First-principles data

With RPBE, we obtain for zincblende silicon carbide (+4.5% biaxial strain parallel to (110)) a V/N of 12 Å³/atom. In experiments on unstrained SiC (F-43m), the volume is 10.35 Å³/atom (diffraction).